DFT results

Within PBE, CuAg3Cl2Br2 (R-3m) (P = 3 GPa) is found to have a volumetric change of -5.666 %.
Within LDA, Li6PAs (P4/mmm) is found to have an electronic DOS in a window of about ±0.2 eV centered on the Fermi energy of 0.445 states/eV per atom.
Cu4SbAs (P4mm) was studied in PBE, where its atomic volume equals 15.7 Å³/atom.
Ga3In2As5 (R3m) (biaxial ε_∥ = -2%, (0001) plane) was studied in GFN1-xTB (tight binding), where its energy relative to the unstrained structure equals 6.459 meV per atom and its mean in-plane stress (negative in compression) equals -2.152 GPa.
MoNiBa2Se6 (Fm-3m) (P = 1.5 GPa) was studied in PBEsol, where its cell length a equals 9.785 angstrom, its D_calc equals 6.403 g/cm^3, its average nearest-neighbor distance ⟨d_NN⟩ equals 2.616 angstrom, its shortest Mo–X distance (X in the first shell) equals 2.501 angstrom, its largest Mo–ligand distance in the first coordination shell equals 2.501 angstrom and its volumetric change equals -2.010 %.
Experiment gives unstrained Sb (rhombohedral beta-phase (grey arsenic type), R-3m) a highest zone-centre phonon of 149.2 cm⁻¹ (Raman spectroscopy). Within PBEsol, rhombohedral elemental antimony (R-3m) (biaxial ε_∥ = -1.5%, (0001) plane) (remark: without LO-TO splitting) is found to have a maximum zone-center phonon frequency (no LO-TO splitting) of 137 cm⁻¹.
Within PBE, ZnMg6O7 (R-3m) (biaxial ε_∥ = -1.2%, (0001) plane) is found to have a hole effective mass m_h* harmonically averaged over directions of 1.511 m0, an energy relative to the unstrained structure of 3.542 meV per atom and a mean in-plane stress (negative in compression) of -4.645 GPa.
Within PET-MAD-S 1.6 (machine-learned potential), GaAlAsSb (R3m) (+1.5% biaxial strain in the (0001) plane) is found to have an energy relative to the unstrained structure of 4.697 meV per atom and a mean in-plane stress (negative in compression) of 1.895 GPa.
Within SevenNet-0 (machine-learned potential), PbEuSeTe (R3m) (biaxial ε_∥ = -1.5%, (0001) plane) is found to have an energy relative to the unstrained structure of 2.318 meV per atom and a mean in-plane stress (negative in compression) of -0.769 GPa.
Be2MgN2 (P-3m1) was studied in LDA, where its polycrystalline shear modulus in the Voigt-Reuss-Hill approximation equals 185.0 GPa, its VRH Young's modulus equals 426.8 GPa, its elastic modulus C11 equals 475.9 GPa, its elastic modulus C12 equals 76.30 GPa and its elastic modulus C13 equals 73.88 GPa.
Within LDA, Pb2Ga3S2 (R-3m) is found to have a formation energy per atom of -0.06 eV atom⁻¹.
VBr2 (P-3m1) (on the lattice of VI2) was studied in LDA, where its elastic modulus C11 equals 48.55 GPa, its elastic modulus C12 equals 2.04 GPa, its elastic modulus C13 equals -4.48 GPa, its elastic modulus C33 equals -5.37 GPa, its elastic modulus C44 equals 2.42 GPa and its maximum local spin moment equals 3.180 μB.